Calculated properties

LaCu2 [P6/mmm, hexagonal] by HSE06 → ΔE_f -0.2 eV/atom
AlB2-type MnB2 by BLYP → ΔE_f -0.2 eV/atom; vs expt.: formation enthalpy = -94.2 kJ/mol (298 K)
ErSi [Cmcm, orthorhombic] by r2SCAN+D3 → cell volume per atom 21 Å³ per atom; vs expt.: volume = 20.52 Å³/atom (diffraction)
rock-salt TbN by vdW-DF3-opt2 → compression modulus 170 GPa; vs expt.: bulk modulus = 176 GPa (high-pressure X-ray powder diffraction to 43 GPa)
tetragonal TlInSe2 by PBE → ΔE_f -0.5 eV/atom
hexagonal HfB2 by PBE0 → compression modulus 263 GPa; vs expt.: bulk modulus = 210 GPa (298 K, derived from measured Young's and shear moduli; common value for TiB2, ZrB2 and HfB2)
Ba3Er2P4S16 [Pbcn, orthorhombic] by PBEsol → cell volume per atom 24 Å³ per atom; vs expt.: volume = 24.56 Å³/atom (293 K, diffraction)
K2FeGe3Se8 [P2_1, monoclinic] by HSEsol → magnetic moment 0.0 μB/atom
wurtz-stannite Cu2ZnSiS4, with r2SCAN cell and atomic positions by DD-RSH-CAM with spin-orbit coupling → calculated E_gap 3.3 eV; vs expt.: band gap = 3.04 eV (orthorhombic, wurtzite-derived)
Heusler Ni2VSn [Fm-3m] by HSE06 → cell volume per atom 14 Å³ per atom; vs expt.: volume = 13.74 Å³/atom (diffraction)
Ca4Al6WO16 [I-43m, cubic] by PBE → rigidity modulus μ of the isotropic aggregate 34.4 GPa, polycrystalline elastic modulus E 90.4 GPa, Poisson's ratio (polycrystalline average) 0.315, C11 106 GPa, C12 69.2 GPa, C13 69.2 GPa
NaVSi2O6 pyroxene by revPBE → compression modulus 107 GPa; vs expt.: bulk modulus = 114.7 GPa (single crystal, single-crystal XRD in diamond-anvil cell to 11 GPa)
CaIrO3 [Cmcm] by revPBE → rigidity modulus μ of the isotropic aggregate 68.1 GPa, polycrystalline elastic modulus E 177 GPa, Poisson's ratio (polycrystalline average) 0.300, C11 354 GPa, C12 77.9 GPa, C13 56.1 GPa
cubic GaV4Se8 by r2SCAN0 → calculated direct band gap 1.80 eV; vs expt.: band gap = 0.17 eV (cubic lacunar spinel, single crystal, 300 K, infrared reflectivity)
CsLu7Se11 [Cmce] by r2SCAN → ΔE_f -2.1 eV/atom
TiN by revPBE → magnetic moment 0.0 μB/atom